Calculated properties

trigonal TaMoN2 (P3m1, no. 156), phosphorus incorporated on the nitrogen sublattice (site 2 of 4), substituted fraction x = 1/16 by DFT (PBEsol) → DOS near EF (about ±0.4 eV) 0.323 states/eV per atom
rocksalt ScN (Fm-3m, no. 225) by r²SCAN+D3(BJ) → volume 11 Å³ per atom; vs experimental value: volume = 11.39 Å³/atom (diffraction)
orthorhombic BaTa2O6 (Pbam, no. 55) by HSE06@PBE → calculated band gap 4.7 eV; vs experimental value: BaTa2O6 (orthorhombic): band gap = 4.1 eV
orthorhombic In2PSb (Pmm2, no. 25), tellurium incorporated on the antimony sublattice (site 1 of 4), 25% Te doping by DFT (PBE) → unit-cell parameter a 4.493 Å, unit-cell edge length b 4.499 Å, c-axis length 25.24 Å, mean dopant-site bond length (CN = 4) 2.959 Å, relative change in mean atomic volume 2.070 %
rhombohedral NaBiSSe(11-20) surface (R3m, no. 160), 6.1 Å slab by DFT (PBEsol) → surface energy γ 0.6 J/m²
orthorhombic SnSiO4(100) surface (Pmn21, no. 31), 5.9 Å slab by DFT (PBEsol) → calculated band gap 1.4 eV
AlSb (P3m1), under -0.75% of biaxial strain in the (0001) plane by DFT (PBEsol) → unit-cell parameter a 4.317 Å, c-axis length 7.185 Å
tetragonal YB2C2(101) surface (P4/mbm, no. 127), 7.3 Å slab by PET-OMat-S (machine-learned potential) → surface energy γ 1.8 J/m²